crystal	symmetry	method	remark	result	expt.
cristobalite silicon dioxide	No. 92	DFT (LDA)	-	shear modulus (Hill average) 38.12 GPa; Young's modulus (Hill average) 53.93 GPa; elastic constant C11 47.40 GPa; elastic constant C12 4.71 GPa; elastic constant C13 -10.36 GPa; elastic constant C33 41.71 GPa	shear modulus = 39.1 GPa (Hill average of Brillouin-scattering elastic constants), Young's modulus = 65 GPa (low cristobalite, 296 K), C11 = 59.4 GPa (Brillouin scattering), C12 = 3.8 GPa (Brillouin scattering), C13 = -4.4 GPa (single crystal, Brillouin scattering), C33 = 42.4 GPa (single crystal, Brillouin scattering)
hexagonal AsB3N2	No. 194	rVV10	-	shear modulus (Hill average) 31.30 GPa; Young's modulus (Hill average) 84.14 GPa; elastic constant C11 404.5 GPa; elastic constant C12 256.5 GPa; elastic constant C13 0.42 GPa; elastic constant C33 31.96 GPa	-
rhombohedral Sb2SeTe2	No. 160	PET-OMAD-S+D3(BJ) (machine-learned potential)	-	shear modulus (Hill average) 25.00 GPa; Young's modulus (Hill average) 64.39 GPa; elastic constant C11 84.71 GPa; elastic constant C12 28.12 GPa; elastic constant C13 42.69 GPa; elastic constant C33 60.24 GPa	-
MnTe	P63/mmc	PET-OMat-S (machine-learned potential)	doubtful: it relaxed to a cell whose proportions differ from the given one's by over 8%	shear modulus (Hill average) 16.75 GPa; Young's modulus (Hill average) 45.18 GPa; Poisson's ratio (Hill average) 0.348; longitudinal speed of sound in a polycrystal 3.324 km/s; transverse speed of sound in a polycrystal 1.603 km/s; elastic Debye temperature 188.0 K	MnTe (F-43m): Young's modulus = 34 GPa (film, nanoindentation on the); MnTe (hexagonal, P63/mmc): longitudinal speed of sound = 3.42 km/s (82 K, in 40 kOe magnetic field), transverse speed of sound = 1.73 km/s (321 K, in 40 kOe magnetic field), Debye temperature = 160 K
Sn2CGe	P-4m2	PET-OMAD-S (machine-learned potential)	-	shear modulus (Hill average) 30.63 GPa; Young's modulus (Hill average) 81.42 GPa; elastic constant C11 118.2 GPa; elastic constant C12 50.80 GPa; elastic constant C13 66.82 GPa; elastic constant C33 109.1 GPa	-
rhombohedral GaN5Sc4	No. 166	PET-MAD-S 1.6 (machine-learned potential)	-	shear modulus (Hill average) 137.3 GPa; Young's modulus (Hill average) 338.8 GPa; elastic constant C11 427.5 GPa; elastic constant C12 123.1 GPa; elastic constant C13 94.62 GPa; elastic constant C33 431.6 GPa	-
monoclinic Al2InN5Sc2	No. 15	PET-OMat-S (machine-learned potential)	-	shear modulus (Hill average) 129.3 GPa; Young's modulus (Hill average) 320.1 GPa; highest zone-centre vibration of the computed cell 668.9 cm⁻¹; energy relative to the Imm2 order with 37% unlike pairs 5.521 meV/atom; Poisson's ratio (Hill average) 0.237; longitudinal speed of sound in a polycrystal 8.571 km/s	-
Sr2TiPbO6	Fm-3m	DFT (PBE)	-	shear modulus (Hill average) 67.79 GPa; Young's modulus (Hill average) 174.8 GPa; elastic constant C11 255.0 GPa; elastic constant C12 79.52 GPa; elastic constant C44 56.99 GPa	-
cubic GaN4Y3	No. 215	DFT (PBE)	-	shear modulus (Hill average) 33.31 GPa; Young's modulus (Hill average) 91.22 GPa; elastic constant C11 141.3 GPa; elastic constant C12 103.6 GPa; elastic constant C44 48.71 GPa	-
tetragonal CoZn3	No. 136	SevenNet-l3i5 (machine-learned potential)	-	shear modulus (Hill average) 33.97 GPa; Young's modulus (Hill average) 91.91 GPa; elastic constant C11 148.2 GPa; elastic constant C12 87.12 GPa; elastic constant C13 90.58 GPa; elastic constant C33 113.5 GPa	-
open-framework silicon (Si24)	-	DFT (LDA)	-	shear modulus (Hill average) 49.57 GPa; Young's modulus (Hill average) 124.3 GPa; energy relative to the C2/m structure 27.39 meV/atom; Poisson's ratio (Hill average) 0.254; Vickers hardness (empirical estimate) 7.485 GPa	Si (Fd-3m): shear modulus = 68.9 GPa, Young's modulus = 160 GPa (298 K), Poisson's ratio = 0.23 (substrate, approximate), Vickers hardness = 12 GPa
trigonal AlGaPSb	No. 156	DFT (PBE)	-	shear modulus (Hill average) 31.95 GPa; Young's modulus (Hill average) 80.99 GPa; elastic constant C11 101.1 GPa; elastic constant C12 42.93 GPa; elastic constant C13 26.46 GPa; elastic constant C33 129.2 GPa	-
SnSiO4	F-43m	rigid-ion Morse (force field)	-	shear modulus (Hill average) 23.35 GPa; Young's modulus (Hill average) 64.87 GPa; elastic constant C11 113.3 GPa; elastic constant C12 89.62 GPa; elastic constant C44 36.67 GPa	-
trigonal AgAuPd6Sn4	No. 164	PET-MAD-S 1.6 (machine-learned potential)	-	shear modulus (Hill average) 23.31 GPa; Young's modulus (Hill average) 65.57 GPa; elastic constant C11 169.8 GPa; elastic constant C12 107.9 GPa; elastic constant C13 79.13 GPa; elastic constant C33 181.8 GPa	-
rhombohedral germanium monotelluride	-	DFT (PBEsol)	-	shear modulus (Hill average) 34.41 GPa; Young's modulus (Hill average) 82.27 GPa; elastic constant C11 108.3 GPa; elastic constant C12 18.54 GPa; elastic constant C13 26.41 GPa	shear modulus = 23.4 GPa (ultrasonic pulse-echo time of flight), Young's modulus = 50.9 GPa (resonant ultrasound spectroscopy at room temperature)
cubic antiperovskite Ca3GeO	No. 221	DFT (PBEsol)	-	shear modulus (Hill average) 51.55 GPa; Young's modulus (Hill average) 121.5 GPa; elastic constant C11 130.1 GPa; elastic constant C12 29.46 GPa; elastic constant C44 52.39 GPa	-
orthorhombic Al4MnNiRh2	No. 65	SevenNet-l3i5 (machine-learned potential)	-	shear modulus (Hill average) 51.63 GPa; Young's modulus (Hill average) 139.5 GPa	-
Sn2SSe	R-3m	PET-OMat-S (machine-learned potential)	-	shear modulus (Hill average) 22.76 GPa; Young's modulus (Hill average) 59.39 GPa; elastic constant C11 81.29 GPa; elastic constant C12 29.21 GPa; elastic constant C13 42.56 GPa; elastic constant C33 64.34 GPa	-
Mn3Ni2AgP3	Amm2	MACE-MPA-0 (machine-learned potential)	-	shear modulus (Hill average) 39.08 GPa; Young's modulus (Hill average) 102.4 GPa	-
tetragonal AlInN2	No. 123	PET-MAD-S 1.6 (machine-learned potential)	-	shear modulus (Hill average) 144.9 GPa; Young's modulus (Hill average) 357.4 GPa; elastic constant C11 454.8 GPa; elastic constant C12 56.35 GPa; elastic constant C13 160.2 GPa; elastic constant C33 347.5 GPa	-
tetragonal CrLaNdO4	No. 107	SevenNet-0 (machine-learned potential)	-	shear modulus (Hill average) 61.00 GPa; Young's modulus (Hill average) 159.3 GPa; elastic constant C11 275.7 GPa; elastic constant C12 123.8 GPa; elastic constant C13 68.98 GPa; elastic constant C33 192.1 GPa	-
trigonal HfN2W	No. 164	MACE-MPA-0 (machine-learned potential)	-	shear modulus (Hill average) 108.7 GPa; Young's modulus (Hill average) 285.3 GPa; elastic constant C11 355.9 GPa; elastic constant C12 155.9 GPa; elastic constant C13 206.7 GPa; elastic constant C33 475.7 GPa	-
rhombohedral MgGeN2 (magnesium germanium nitride)	No. 160	PET-OMAD-S (machine-learned potential)	-	shear modulus (Hill average) 64.41 GPa; Young's modulus (Hill average) 167.1 GPa; elastic constant C11 247.7 GPa; elastic constant C12 99.63 GPa; elastic constant C13 61.45 GPa; elastic constant C33 293.6 GPa	-
anatase HfO2	I41/amd	rVV10	-	shear modulus (Hill average) 48.22 GPa; Young's modulus (Hill average) 133.0 GPa; elastic constant C11 355.2 GPa; elastic constant C12 99.27 GPa; elastic constant C13 137.7 GPa	HfO2 (P21/c): shear modulus = 109.2 GPa (powder, sonic resonance at room temperature); HfO2 (phase not stated): Young's modulus = 220 GPa
Ga4Te3Se	P-6m2	PET-MAD-S 1.6+D3(BJ) (machine-learned potential)	-	shear modulus (Hill average) 17.54 GPa; Young's modulus (Hill average) 43.48 GPa; highest zone-centre vibration of the computed cell 297.9 cm⁻¹; energy relative to the P3m1 order -1.397 meV/atom; Poisson's ratio (Hill average) 0.239	-
trigonal TiO2 (titania)	No. 152	GFN1-xTB (tight binding)	-	shear modulus (Hill average) 11.78 GPa; Young's modulus (Hill average) 33.13 GPa; elastic constant C11 78.76 GPa; elastic constant C12 40.53 GPa; elastic constant C13 51.40 GPa	TiO2 (phase not stated): shear modulus = 111 GPa; TiO2 (rutile, P42/mnm): Young's modulus = 290 GPa
Al5In3P2N2Sb4	Cm	PET-OMat-S (machine-learned potential)	-	shear modulus (Hill average) 22.34 GPa; Young's modulus (Hill average) 59.78 GPa	-
rhombohedral CdSe2Zn	No. 160	Stillinger-Weber (force field)	-	shear modulus (Hill average) 30.04 GPa; Young's modulus (Hill average) 77.27 GPa; energy relative to the P-4m2 structure 5.67 meV/atom	-
zinc-blende cuprous chloride	-	DFT (LDA)	-	shear modulus (Hill average) 11.58 GPa; Young's modulus (Hill average) 33.05 GPa; elastic constant C11 83.95 GPa; elastic constant C12 70.92 GPa; elastic constant C44 17.01 GPa	shear modulus = 8.9 GPa, Young's modulus = 24.8 GPa, C11 = 47 GPa (sphalerite, 300 K), C12 = 36.3 GPa (cubic, single crystal, 298 K), C44 = 15.7 GPa (cubic ZnS structure)
trigonal AlIn2Sb3	No. 156	SevenNet-l3i5+D3(BJ) (machine-learned potential)	-	shear modulus (Hill average) 13.18 GPa; Young's modulus (Hill average) 35.99 GPa; elastic constant C11 64.80 GPa; elastic constant C12 36.26 GPa; elastic constant C13 32.41 GPa; elastic constant C33 67.14 GPa	-
SrAg2As2	P4/nmm	PET-OMat-S (machine-learned potential)	-	shear modulus (Hill average) 17.62 GPa; Young's modulus (Hill average) 48.24 GPa; elastic constant C11 82.22 GPa; elastic constant C12 52.23 GPa; elastic constant C13 48.44 GPa; elastic constant C33 89.94 GPa	-
MgLiP	Pnma	MACE-MPA-0 (machine-learned potential)	-	shear modulus (Hill average) 33.17 GPa; Young's modulus (Hill average) 83.42 GPa; Poisson's ratio (Hill average) 0.258; longitudinal speed of sound in a polycrystal 6.888 km/s; transverse speed of sound in a polycrystal 3.936 km/s; elastic Debye temperature 515.9 K	-